| Crystal | Symmetry | measured | Method | Remark | Result |
|---|---|---|---|---|---|
| nickel monophosphide | Pbca, no. 61 | - | r²SCAN | - | dω/dP of the highest-frequency phonon 4.2 cm-1/GPa; mode Grüneisen parameter of the highest-frequency phonon 1.77; lowest mode Grüneisen parameter γ<sub>i</sub>, excluding modes below 50 cm-1 -0.8; bulk modulus (K) 162 GPa |
| Ba3Y2O6 | I4/mmm | - | r²SCAN | - | dω/dP of the highest-frequency phonon 6.5 cm-1/GPa; mode Grüneisen parameter of the highest-frequency phonon 1.04; lowest mode Grüneisen parameter γ<sub>i</sub>, excluding modes below 50 cm-1 -0.05; bulk modulus (K) 91 GPa |
| full-Heusler Ni<sub>2</sub>TiIn | - | - | r²SCAN | - | dω/dP of the highest-frequency phonon 2.9 cm-1/GPa; mode Grüneisen parameter of the highest-frequency phonon 2.10; lowest mode Grüneisen parameter γ<sub>i</sub>, excluding modes below 50 cm-1 1.94; bulk modulus (K) 164 GPa |
| PrCd | Pm-3m | - | r²SCAN | - | dω/dP of the highest-frequency phonon 4.3 cm-1/GPa; mode Grüneisen parameter of the highest-frequency phonon 2.10; lowest mode Grüneisen parameter γ<sub>i</sub>, excluding modes below 50 cm-1 2.1; bulk modulus (K) 50 GPa |
| trinickel tellurate | R3, no. 146 | - | r2SCAN+U | - | dω/dP of the highest-frequency phonon 4.2 cm-1/GPa; mode Grüneisen parameter of the highest-frequency phonon 1.12; lowest mode Grüneisen parameter γ<sub>i</sub>, excluding modes below 50 cm-1 0.67; bulk modulus (K) 182 GPa |
| CdSiP2 | I-42d | bulk modulus = 97 GPa (chalcopyrite) | r²SCAN | - | dω/dP of the highest-frequency phonon 8.7 cm-1/GPa; mode Grüneisen parameter of the highest-frequency phonon 1.51; lowest mode Grüneisen parameter γ<sub>i</sub>, excluding modes below 50 cm-1 -1.1; bulk modulus (K) 83 GPa |
| Zr<sub>3</sub>O | R-3c, no. 167 | - | r²SCAN | - | dω/dP of the highest-frequency phonon 5.6 cm-1/GPa; mode Grüneisen parameter of the highest-frequency phonon 1.79; lowest mode Grüneisen parameter γ<sub>i</sub>, excluding modes below 50 cm-1 0.7; bulk modulus (K) 140 GPa |
| C<sub>10</sub>H<sub>14</sub>B<sub>2</sub>Cl<sub>4</sub>MnN<sub>2</sub>O<sub>4</sub> | P-1, no. 2 | - | r2SCAN+rVV10 | - | dω/dP of the highest-frequency phonon -22.1 cm-1/GPa; mode Grüneisen parameter of the highest-frequency phonon -0.12; lowest mode Grüneisen parameter γ<sub>i</sub>, excluding modes below 50 cm-1 -0.14; bulk modulus (K) 19 GPa |
| Pd<sub>2</sub>Se<sub>3</sub> | Cmcm, no. 63 | - | r2SCAN+rVV10 | - | dω/dP of the highest-frequency phonon 1.6 cm-1/GPa; mode Grüneisen parameter of the highest-frequency phonon 0.18; lowest mode Grüneisen parameter γ<sub>i</sub>, excluding modes below 50 cm-1 -0.5; bulk modulus (K) 29 GPa |
| BaMg<sub>2</sub> | P6<sub>3</sub>/mmc, no. 194 | - | r²SCAN | - | dω/dP of the highest-frequency phonon 15.9 cm-1/GPa; mode Grüneisen parameter of the highest-frequency phonon 1.63; lowest mode Grüneisen parameter γ<sub>i</sub>, excluding modes below 50 cm-1 0.6; bulk modulus (K) 22 GPa |
| Lu3Al5O12 | Ia-3d | bulk modulus = 189 GPa (single crystal, from single-crystal elastic constants) | r²SCAN | - | dω/dP of the highest-frequency phonon 4.7 cm-1/GPa; mode Grüneisen parameter of the highest-frequency phonon 1.04; lowest mode Grüneisen parameter γ<sub>i</sub>, excluding modes below 50 cm-1 0.62; bulk modulus (K) 194 GPa |
| InV<sub>3</sub>O<sub>9</sub> | C2/c, no. 15 | - | r²SCAN | - | dω/dP of the highest-frequency phonon 3.6 cm-1/GPa; mode Grüneisen parameter of the highest-frequency phonon 0.11; lowest mode Grüneisen parameter γ<sub>i</sub>, excluding modes below 50 cm-1 -2.5; bulk modulus (K) 31 GPa |
| L21 YAu<sub>2</sub>In | - | - | r²SCAN | - | dω/dP of the highest-frequency phonon 3.6 cm-1/GPa; mode Grüneisen parameter of the highest-frequency phonon 2.50; lowest mode Grüneisen parameter γ<sub>i</sub>, excluding modes below 50 cm-1 2.5; bulk modulus (K) 101 GPa |
| strontium pernitride | I4/mmm, no. 139 | bulk modulus = 78 GPa (298 K, synchrotron powder XRD in a diamond-anvil cell) | r²SCAN | - | dω/dP of the highest-frequency phonon 4.0 cm-1/GPa; mode Grüneisen parameter of the highest-frequency phonon 0.19; lowest mode Grüneisen parameter γ<sub>i</sub>, excluding modes below 50 cm-1 0.19; bulk modulus (K) 72 GPa |
| Ba<sub>3</sub>InCl<sub>3</sub>F<sub>6</sub> | P6<sub>3</sub>/m, no. 176 | - | r²SCAN | - | dω/dP of the highest-frequency phonon 4.4 cm-1/GPa; mode Grüneisen parameter of the highest-frequency phonon 0.46; lowest mode Grüneisen parameter γ<sub>i</sub>, excluding modes below 50 cm-1 0.1; bulk modulus (K) 48 GPa |
| Ni<sub>4</sub>Ir | I4/m, no. 87 | - | r²SCAN | - | dω/dP of the highest-frequency phonon 2.6 cm-1/GPa; mode Grüneisen parameter of the highest-frequency phonon 2.44; lowest mode Grüneisen parameter γ<sub>i</sub>, excluding modes below 50 cm-1 1.8; bulk modulus (K) 238 GPa |
| Mn3Ni5 | Cmmm | - | r²SCAN | - | dω/dP of the highest-frequency phonon 3.1 cm-1/GPa; mode Grüneisen parameter of the highest-frequency phonon 1.81; lowest mode Grüneisen parameter γ<sub>i</sub>, excluding modes below 50 cm-1 1.2; bulk modulus (K) 167 GPa |
| C49 zirconium disilicide | - | - | r²SCAN | - | dω/dP of the highest-frequency phonon 4.0 cm-1/GPa; mode Grüneisen parameter of the highest-frequency phonon 1.13; lowest mode Grüneisen parameter γ<sub>i</sub>, excluding modes below 50 cm-1 0.93; bulk modulus (K) 127 GPa |
| HfZr<sub>3</sub>O<sub>8</sub> | P-1, no. 2 | - | r²SCAN | - | dω/dP of the highest-frequency phonon 3.5 cm-1/GPa; mode Grüneisen parameter of the highest-frequency phonon 0.83; bulk modulus (K) 180 GPa |
| KGdMo2O8 | P-1 | - | r²SCAN | - | dω/dP of the highest-frequency phonon 1.4 cm-1/GPa; mode Grüneisen parameter of the highest-frequency phonon 0.07; lowest mode Grüneisen parameter γ<sub>i</sub>, excluding modes below 50 cm-1 -0.01; bulk modulus (K) 51 GPa |
| ZnSiAsP | I2<sub>1</sub>2<sub>1</sub>2<sub>1</sub>, no. 24 | - | r²SCAN | - | dω/dP of the highest-frequency phonon 7.6 cm-1/GPa; mode Grüneisen parameter of the highest-frequency phonon 1.38; lowest mode Grüneisen parameter γ<sub>i</sub>, excluding modes below 50 cm-1 -0.8; bulk modulus (K) 85 GPa |
| eta-MgZn<sub>2</sub> | P6<sub>3</sub>/mmc, no. 194 | bulk modulus = 59.4 GPa (C14) | r²SCAN | - | dω/dP of the highest-frequency phonon 6.8 cm-1/GPa; mode Grüneisen parameter of the highest-frequency phonon 1.92; lowest mode Grüneisen parameter γ<sub>i</sub>, excluding modes below 50 cm-1 1.0; bulk modulus (K) 75 GPa |
| triplatinum tetroxide | Pm-3n, no. 223 | - | r²SCAN | In frozen waves, with the same functional and other k-points, the mode nearest to the one at 21i cm⁻¹ lies at 42, so that frequency is doubtful | dω/dP of the highest-frequency phonon 5.4 cm-1/GPa; mode Grüneisen parameter of the highest-frequency phonon 1.86; lowest mode Grüneisen parameter γ<sub>i</sub>, excluding modes below 50 cm-1 -8.6; bulk modulus (K) 240 GPa |
| cesium tetrafluoridobromate(III) | Immm, no. 71 | - | r²SCAN | - | dω/dP of the highest-frequency phonon 5.6 cm-1/GPa; mode Grüneisen parameter of the highest-frequency phonon 0.19; lowest mode Grüneisen parameter γ<sub>i</sub>, excluding modes below 50 cm-1 -0.04; bulk modulus (K) 18 GPa |